DFT results

With DFT (r2SCAN), we obtain for Sn3SiO8 (space group P2, #3) a volume of 10.7 Å³ per atom. With LAK, we obtain for WNbVMoO10 (space group Pmm2, #25) a volume of 14.1 Å³ per atom. With DFT (PBEsol), we obtain for CsRbH2 (space group P4/mmm) a volume of 28.6 Å³ per atom. Calculations on TiLi (space group Pm-3m, #221) with DFT (PBEsol) yield a volume of 15.5 Å³ per atom. With RPBE, we obtain for Ga3Al2InN6 (space group P31m, #157) a volume of 12.2 Å³ per atom. Calculations on Ti2ZrNbO8 (space group C222, #21) with DFT (LDA) (remark: doubtful) yield a volume of 12.2 Å³ per atom. Calculations on Mo4Se5S3 (space group Cm, #8) with rev-vdW-DF2 yield a volume of 19.6 Å³ per atom. Calculations on SnZrSi2O8 (space group Pmmm, #47) with MACE-MPA-0 (machine-learned potential) yield a volume of 10.6 Å³ per atom. Calculations on GeO2 (germanium dioxide) (space group P63/mmc, #194) with PET-MAD-S 1.6 (machine-learned potential) yield a volume of 20.6 Å³ per atom. Experimentally, GeO2 (P42/mnm) has a volume of 9.20 Å³/atom (diffraction). Calculations on C14 HfAl2 (space group P63/mmc, #194) with DFT (PBEsol) yield a volume of 17.0 Å³ per atom. With SevenNet-l3i5 (machine-learned potential), we obtain for HfTiN (space group Cmmm) a volume of 14.0 Å³ per atom. With DFT (PBEsol), we obtain for NbW3 (space group P4/mmm, #123) a volume of 16.1 Å³ per atom. With PET-OMAD-S (machine-learned potential), we obtain for Te2MoO9 (space group P-3m1, #164) a volume of 14.4 Å³ per atom. With DFT (LDA), we obtain for Ti4TaMo2Al9 (space group Pmmm, #47) a volume of 15.1 Å³ per atom. Calculations on CdZn2O3 (space group Cmc21) with SevenNet-0 (machine-learned potential) yield a volume of 13.8 Å³ per atom. With WC, we obtain for K3NaTeSeO6 (space group P3, #143) a volume of 17.7 Å³ per atom.